DFT results

[PBEsol+SOC] InAu3 [Pm-3m] (remark: doubtful): mean carrier speed at the Fermi energy = 11.19 10⁵ m/s
[PET-OMat-S (machine-learned potential)] In4GaSb5 [R3m] (remark: without LO-TO splitting): ω_max(Γ) = 191 cm-1
[PET-MAD-S 1.6 (machine-learned potential)] SiGe [Imm2]: formation energy per atom = 0.0 eV atom⁻¹
[MACE-MPA-0 (machine-learned potential)] Hg6SeTe5 [P3m1]: cell volume per atom = 36 Å³/atom
[PBE+D3(BJ)] WMoS3Te [P3m1]: wavenumber of the lowest-lying optical phonon at the Brillouin zone centre (negative if imaginary) = 33.96 cm-1
[PW91] IrCoRu2Si8 [R3m] (remark: doubtful: it includes the strain energy of another functional's geometry): formation energy per atom = -0.3 eV atom⁻¹
[DFT (r2SCAN)] antiperovskite SnCa3O [Pm-3m]: volumetric mass density = 3.765 g/cm^3, average nearest-neighbour interatomic distance = 2.613 Å, lattice constant a = 4.827 Å, mean distance between the tin site and the 12 closest atoms = 3.413 Å [experiment: a = 4.834 Å (diffraction)]
[r2SCAN+rVV10] In6TeS5, sheet, +1.5% uniaxial strain along a shortest lattice vector (remark: doubtful): E_vac − E_CBM = 4.3 eV
[GW (G₀W₀@PBEsol)] ε-FeSi [P213], +0.8% biaxial strain in the (001) plane: theoretical band gap E_g = 0.2 eV [experiment: unstrained FeSi (B20, P213): band gap = 0.05 eV (at low temperature, approximate)]
[PBEsol+D3] CuRbH2O2 [C2] (remark: doubtful): hole eff. mass (directional harmonic avg.) = 7.133 m0
[DFT (PBE)] In [Im-3m]: volumetric mass density = 6.882 g/cm^3, average nearest-neighbour interatomic distance = 3.302 Å, lattice constant a = 3.812 Å, mean distance between the indium site and the 8 closest atoms = 3.302 Å [experiment: In (distorted ccp, I4/mmm): density = 7.31 g/cm³]
[DFT (PBE)] AlGa2InAs4 [Pm]: cell volume per atom = 25 Å³/atom